Computed values

When α-AlLi$_3$H$_6$ (+3% [0001] uniaxial strain) is calculated with GGA-PBEsol, the hole mass (harmonic mean over directions) is 0.959 m_e, the energy relative to the unstrained cell is 1.068 meV/atom and the uniaxial stress, positive in tension is 1.582 GPa.
We ran GGA-PBEsol on ordered Ga$_{0.75}$Al$_{0.25}$Sb [Pm] and found that its volume is 28.7 Å³ per atom.
When hcp Ni [P63/mmc] is calculated with r²SCAN, the volume is 10.5 Å³ per atom. When Ni (Fm-3m) is measured, the volume is 10.94 Å³/atom (diffraction).
We ran rev-vdW-DF2 on Sn$_2$OH$_2$ [C2/m] (-0.75% (010) biaxial strain) and found that its volume is 16.7 Å³ per atom.
When SnTiPb$_2$O$_6$ [Pmm2] (-0.5% [100] uniaxial strain) is calculated with GGA-PBE, the computed band gap is 1.87 eV.
We ran GGA-PBEsol on SnSi$_{11}$ [P$\bar{4}$m2] (+3% (001) biaxial strain) and found that its strain normal to the (001) plane is -2.636 %.
When ordered Mg$_{0.375}$Zn$_{0.625}$O [Pm] is calculated with GGA-PBE, the computed smallest direct gap is 1.534 eV.
When ordered Cd$_{0.5}$Zn$_{0.5}$O [P3m1] (P = 10 GPa) is calculated with GGA-PBEsol, the volume is 12.9 Å³ per atom.